Simulation summary

1. C$_{4}$S$_{6}$ [#14], P = 3 GPa: r2SCAN+D3(BJ) unit-cell edge length a 6.988 Å, cell parameter along the b axis 10.21 Å, lattice parameter c 9.463 Å, ρ$_{calc}$ 2.465 g/cm3, mean NN distance 1.599 Å, minimum distance from C to its nearest neighbors 1.374 Å
2. AsAl$_{4}$B$_{3}$N$_{8}$ [#156]: r2SCAN-L harmonic mean of the directional hole effective masses 3.031 m_0
3. CuPt$_{12}$Mn$_{3}$ [#123]: PBEsol cell volume per atom 14 Å³/atom
4. WSnO$_{5}$ [#5], +2% [010] uniaxial strain: MS2 effective mass of electrons 1.34 m_0
5. cesium hexachlorotantalate (CsTaCl$_{6}$) [#216]: MS-B86bl calculated E$_{gap}$ 3.3 eV
6. GaZnPdPt [#99], keeping the PtPdAgGa lattice: PET-OMAD-S (machine-learned potential) G$_{VRH}$ 35.75 GPa, E$_{Hill}$ 97.71 GPa, elastic stiffness constant C$_{11}$ 176.1 GPa, elastic stiffness constant C$_{12}$ 89.36 GPa, elastic stiffness constant C$_{13}$ 106.1 GPa, elastic stiffness constant C$_{33}$ 145.7 GPa
7. Ba3NaTa4Ir4 [I4mm]: SG4 cell volume per atom 26 Å³/atom
8. Ni2CoGe [F-43m]: PBEsol E$_{f}$ -0.2 eV per atom
9. Ru2BiO6 [P-31m], +1% biaxial strain in the (0001) plane: PBEsol cell volume per atom 13 Å³/atom
10. Mn3CoSn4 [P4/mmm]: PET-OMat-S (machine-learned potential) cell volume per atom 18 Å³/atom
11. Fe$_{4}$ReY [#216]: r2SCAN (remark: doubtful: two programs disagree under PBEsol) density of electronic states g(E) within roughly 0.2 eV on either side of the Fermi level 0.723 states/eV per atom, electron spin polarization in an energy window around E$_{F}$ 34.39 %, maximum atom-resolved spin moment 2.623 μB
12. Al$_{2}$CuNi$_{3}$ [#156]: EAM (force field) (remark: doubtful: it relaxed to a cell whose proportions differ from the given one's by over 8%) lowest zone-center optical phonon frequency (negative if imaginary) 37.75 cm⁻¹
13. Hg$_{2}$PdIn$_{2}$Cl$_{8}$ [#12]: rVV10 incompressibility 21 GPa
14. ScIn3AlN5 [R3m]: r2SCAN incompressibility 151 GPa
15. VNiO$_{4}$ [#74], +1.2% (001) biaxial strain: r2SCAN calculated E$_{gap}$ 0.2 eV
16. InPd$_{6}$Mn [#65]: EV93 density of electronic states g(E) within roughly 0.4 eV on either side of the Fermi level 0.739 states/eV per atom, electron spin polarization in an energy window around E$_{F}$ 2.87 %, maximum atom-resolved spin moment 3.995 μB
17. W$_{3}$Ta$_{5}$ [#123]: r2SCAN cell volume per atom 17 Å³/atom
18. montroydite (mercuric oxide), +1.5% [100] uniaxial strain: HSE06@PBE calculated E$_{gap}$ 2.1 eV; vs experiment: unstrained HgO (Pnma): band gap = 1.9 eV (powder)
19. β-manganese pyrovanadate, -1.6% (001) biaxial strain: PBEsol (remark: doubtful: it relaxed to a cell whose proportions differ from the given one's by over 8%) cell volume per atom 12 Å³/atom; vs experiment: unstrained Mn2V2O7 (C2/m): volume = 12.85 Å³/atom (diffraction)
20. SrBa$_{2}$I$_{6}$ [#189], ε = +1.6% along [11-20], all other strain components zero: vdW-DF-cx strain energy E$_{s}$ 1.430 meV/atom, longitudinal stress in uniaxial tension (+) or compression (−) 0.697 GPa
21. rhombohedral Bi2Se3 [R-3m], +1.5% uniaxial strain along [1-100]: revM11 calculated E$_{gap}$ 5.3 eV; vs experiment: unstrained Bi2Se3 (tetradymite type, R-3m): band gap = 0.28 eV
22. ZnFe$_{6}$Ge [#123]: r2SCAN cell volume per atom 12 Å³/atom
23. V6RuPd [Pm-3]: PBEsol E$_{f}$ -0.2 eV per atom
24. titanium diselenide (TiSe$_{2}$) [#186], -0.8% (0001) biaxial strain: N12 density of electronic states g(E) within roughly 0.2 eV on either side of the Fermi level 0.349 states/eV per atom
25. GeBi$_{2}$Te$_{4}$ [#160], R3m configuration, 20% heteroatomic pairs: rev-vdW-DF2 cell volume per atom 33 Å³/atom; vs experiment: GeBi2Te4 (R-3m): volume = 29.61 Å³/atom (diffraction)
26. monoclinic scandium oxyfluoride [#14]: PET-OMat-S+D3(BJ) (machine-learned potential) cell volume per atom 12 Å³/atom; vs experiment: volume = 11.46 Å³/atom (diffraction)
27. TiCdK$_{2}$O$_{4}$ [#82]: GW (G0W0 from r2SCAN) calculated minimum direct band gap 5.103 eV
28. B$_{4}$NP$_{2}$As [#156], P = 10 GPa: r2SCAN dilatation ΔV/V -4.983 %
29. Cd5 S1 Se1 Te3 [R3m], +3% biaxial strain in the (0001) plane: HSE06 calculated E$_{gap}$ 1.1 eV
30. A15 AuV$_{3}$ [#223]: PET-OMat-S (machine-learned potential) polycrystalline longitudinal sound velocity 5.023 km s⁻¹, shear sound speed (polycrystalline) 2.393 km s⁻¹, elastic-constant Debye temperature T$_{D}$ 328.9 K
31. PdNiBa$_{2}$O$_{6}$ [#146]: PET-OMat-S (machine-learned potential) elastic stiffness constant C$_{44}$ 40.50 GPa, ν$_{H}$ 0.342, polycrystalline longitudinal sound velocity 4.402 km s⁻¹, shear sound speed (polycrystalline) 2.158 km s⁻¹, elastic-constant Debye temperature T$_{D}$ 290.5 K
32. rutile tungsten dioxide [#136]: r2SCAN cell volume per atom 11 Å³/atom; vs experiment: WO2 (P21/c): volume = 11.09 Å³/atom (diffraction)